{"compound": "Ba₂IrAuCd₄", "space_group": "Amm2, #38", "method": "DFT-PBEsol", "density [g/cm3]": 9.108, "average nearest-neighbor distance ⟨dNN⟩ [Å]": 2.884, "length of lattice vector a [Å]": 8.189, "unit-cell parameter b [Å]": 4.509, "length of lattice vector c [Å]": 11.00, "avg. NN distance at the Au site (6 neighbors) [Å]": 2.902}
{"compound": "Hf6CO2", "space_group": "P-31m", "method": "DFT (r2SCAN)", "density [g/cm3]": 13.22, "average nearest-neighbor distance ⟨dNN⟩ [Å]": 2.250, "length of lattice vector a [Å]": 5.608, "length of lattice vector c [Å]": 5.142, "avg. NN distance at the Hf site (3 neighbors) [Å]": 2.271}
{"compound": "MgCeNi₂P₂", "space_group": "P3̄m1, #164", "method": "DFT-PBEsol", "density [g/cm3]": 6.293, "average nearest-neighbor distance ⟨dNN⟩ [Å]": 2.433, "length of lattice vector a [Å]": 3.900, "length of lattice vector c [Å]": 6.887, "avg. NN distance at the Ce site (14 neighbors) [Å]": 3.034}
{"compound": "CoAu₃Cu", "space_group": "C2/c, #15", "method": "DFT-PBEsol", "remark": "not the ground state", "density [g/cm3]": 16.12, "average nearest-neighbor distance ⟨dNN⟩ [Å]": 2.645, "length of lattice vector a [Å]": 4.506, "unit-cell parameter b [Å]": 14.69, "length of lattice vector c [Å]": 4.507, "cell angle beta (conventional cell) [°]": 99.94}
{"compound": "C₁₄H₁₄Cl₂CdN₂O", "space_group": "P1̄, #2", "method": "HSE06+D3", "density [g/cm3]": 1.781, "average nearest-neighbor distance ⟨dNN⟩ [Å]": 1.251, "length of lattice vector a [Å]": 7.887, "unit-cell parameter b [Å]": 9.252, "length of lattice vector c [Å]": 10.54, "avg. NN distance at the Cd site (5 neighbors) [Å]": 2.452, "observed": "a = 8.076, b = 9.357, c = 10.544 Å (single crystal, 293 K, single-crystal X-ray diffraction, on the paper's own axes)"}
{"compound": "Al₂Ti₂O₇", "space_group": "C2/c, #15", "method": "DFT (r2SCAN)", "density [g/cm3]": 3.349, "average nearest-neighbor distance ⟨dNN⟩ [Å]": 1.786, "length of lattice vector a [Å]": 6.715, "unit-cell parameter b [Å]": 7.955, "length of lattice vector c [Å]": 10.26, "cell angle beta (conventional cell) [°]": 108.8}
{"compound": "HfInTe₂", "space_group": "R3̄m, #166", "method": "DFT (r2SCAN)", "density [g/cm3]": 6.766, "average nearest-neighbor distance ⟨dNN⟩ [Å]": 2.982, "length of lattice vector a [Å]": 3.905, "length of lattice vector c [Å]": 30.58, "avg. NN distance at the Te site (3 neighbors) [Å]": 2.867}
{"compound": "Sc6PtSe2", "space_group": "P-62m", "method": "DFT (r2SCAN)", "density [g/cm3]": 5.688, "average nearest-neighbor distance ⟨dNN⟩ [Å]": 2.805, "length of lattice vector a [Å]": 7.521, "length of lattice vector c [Å]": 3.711, "avg. NN distance at the Se site (9 neighbors) [Å]": 2.917}